According to r2SCAN, CaAlSbO (P63mc) (remark: doubtful: two programs disagree under PBEsol) has a conduction-band effective mass of 0.27 mₑ. According to HSE06, orthorhombic Li2 O3 Sn1 (Cmc21, orthorhombic) has a calculated electronic band gap of 3.79 eV. According to HSE06+SOC, tetragonal ordered LaP0.5Sb0.5 (P4/mmm, tetragonal) has a calculated electronic band gap of 0.00 eV. At the PBEsol level, trigonal ordered ZnS0.5Te0.5 (P3m1, trigonal) shows an average volume per atom of 23.4 A^3/atom. According to r2SCAN+D4, In3Ga2P3As2 (Imm2) (+2% biaxial strain in the (001) plane) has a strain energy per atom of 6.030 meV per atom and a direction-averaged in-plane stress σip (positive for tension) of 1.947 GPa. At the LDA level, orthorhombic Al1 Nb1 O4 (Cmmm, orthorhombic) shows a calculated electronic band gap of 1.39 eV. As measured, unstrained ThO2 (Fm-3m) has a = 5.6 Å and a density of 9.86 g/cm³ (theoretical density). At the r2SCAN level, cubic ThO2 (-2.25% axial strain in the [111] direction) shows a unit cell dimension a of 5.590 Å, a mass density of 10.05 g/cm3, an average nearest-neighbor distance ⟨dNN⟩ of 2.382 Å, a minimum first-shell distance around Th of 2.382 Å, a longest Th–X distance (X = first-shell neighbor) of 2.433 Å and a strain averaged over the two transverse directions of 0.777 %. According to r2SCAN, orthorhombic Al1 As2 Ga3 P2 (Pmm2, orthorhombic) (remark: without LO-TO splitting) has a top zone-centre optical mode of 428 cm-1. Measurements on unstrained Nb1 O1 (Pm-3m) find a band gap of 0 eV (a metal, no gap). According to HSEsol+SOC, cubic Nb1 O1 (Pm-3m, cubic) ((110) in-plane biaxial strain of +1%) has a calculated electronic band gap of 0.00 eV. According to r2SCAN, trigonal I6 Mg1 Rb1 Sb1 (P312, trigonal) has an enthalpy of formation of -1.11 eV/atom. According to PBEsol, tetragonal K1 Na2 O4 P1 (I-42m, tetragonal) has a calculated minimum direct band gap of 4.539 eV. At the rev-vdW-DF2 level, hexagonal Nb1 S1 (P-6m2, hexagonal) ((10-10) in-plane biaxial strain of -1%) shows an average DOS within approximately ±0.2 eV of the Fermi level of 0.618 states/eV per atom, an average Fermi velocity of 5.642 10⁵ m/s, a strain energy per atom of 3.416 meV per atom and a direction-averaged in-plane stress σip (positive for tension) of -3.608 GPa.